First-principles data

Within DFT (r2SCAN), monoclinic Rb4Na2BiAs [C2/m, No. 12] is found to have a Voigt–Reuss–Hill shear modulus of 8.07 GPa, an E_Hill of 20.19 GPa, a highest zone-center phonon frequency of the computed cell of 148.8 1/cm, a formation energy referenced to the P63/mmc phases of Rb2NaBi and Rb2NaAs of 9.065 meV/atom, a Voigt-Reuss-Hill Poisson ratio ν_VRH of 0.251 and a longitudinal acoustic velocity (polycrystalline average) of 2.630 km s⁻¹. As measured, UAsTe (I4/mmm) has a saturation moment per atom of 0.43 μB (magnetization). Within SCAN+rVV10, tetragonal UAsTe [P4/nmm, No. 129] is found to have a net magnetic moment μ of 0.80 Bohr magnetons per atom.